Simulation summary

[DFT-r2SCAN] Hf2MnCo3 [R-3m], -0.5% biaxial strain in the (0001) plane: DOS near E_F (about ±0.2 eV) = 0.626 states/eV per atom, spin polarisation near the Fermi level = -24.33 %, largest local magnetic moment (spin contribution) = 2.835 Bohr magnetons
[DFT-r2SCAN] tetragonal Mn2PtSc3 [No. 123]: density = 6.520 g/cc, ⟨d_NN⟩ = 2.876 Å, unit-cell parameter a = 3.366 Å, c = 9.885 Å, mean bond length between the Mn site and its 8 nearest neighbours = 2.919 Å
[TM] trigonal TiHf3Se7Te [No. 156], same cell size and shape as Hf3ZrSe7Te: DOS near E_F (about ±0.4 eV) = 0.231 states/eV per atom
[DFT-PBEsol] monoclinic Cr2GaNaO8 [No. 12], (100) plane strained biaxially by +3.6%: electron band mass = 2.28 m0
[DFT-HSE06] trigonal SnGa2Co2 [No. 164]: heat of formation = 0.09 eV per atom
[DFT-HSE06] rhombohedral Zn2Be2STe3 [No. 160], applied [11-20]–[0001] shear of +3.38%: ⟨d_NN⟩ = 2.364 Å, shortest bond length from Be to its first coordination sphere = 2.080 Å, distance from beryllium to the furthest atom in its first coordination sphere = 2.474 Å
[optB88-vdW] IrMn7 [Fm-3m]: DOS near E_F (about ±0.2 eV) = 1.552 states/eV per atom, spin polarisation near the Fermi level = 12.68 %, largest local magnetic moment (spin contribution) = 0.283 Bohr magnetons
[DFT-PBEsol] trigonal Al2YScO6 [No. 164]: heat of formation = -3.35 eV per atom
[DFT-HSE06] Pt4Ag3Sn [I4/mmm], -1.2% biaxial strain in the (110) plane (remark: doubtful: the k-mesh, or the interpolation on it, may be too coarse): DOS near E_F (about ±0.2 eV) = 0.299 states/eV per atom
[DFT-PBEsol] BaMn2Ge2 [I4/mmm]: DOS near E_F (about ±0.2 eV) = 0.612 states/eV per atom, spin polarisation near the Fermi level = -47.69 %, largest local magnetic moment (spin contribution) = 2.279 Bohr magnetons, MAE per atom (> 0 for easy axis) = 0.321 meV/atom, magnetocrystalline anisotropy energy per unit volume (positive values favor an easy axis) = 2.547 MJ/m³, μ_orb of the most magnetic element = 0.028 Bohr magnetons; vs lab value: ordered moment = 3.6 μB (for Mn, 2 K, neutron diffraction)
[DFT-PBEsol] Co5Pd4Ni [P3m1], -2% uniaxial strain along [1-100]: average volume per atom = 12.2 Å3/atom
[vdW-DF-C09] orthorhombic LaSbS [No. 59], same cell size and shape as LaAsS: calculated E_gap = 0.00 eV
[DFT-PBEsol] RhBi2 [C2/m]: mean bond length between the Rh site and its 8 nearest neighbours = 2.790 Å
[DFT-HSE06] monoclinic CuAu3Re [No. 15] (remark: doubtful: it includes the strain energy of another functional's geometry): heat of formation = 0.45 eV per atom
[DFT-HSE06] SrLaPt2P2 [P-3m1], -2% biaxial strain in the (0001) plane: DOS near E_F (about ±0.2 eV) = 0.181 states/eV per atom
[AM05] Au5In [P2/m] (remark: doubtful: it includes the strain energy of another functional's geometry): ΔE relative to R32 = 4.73 meV/atom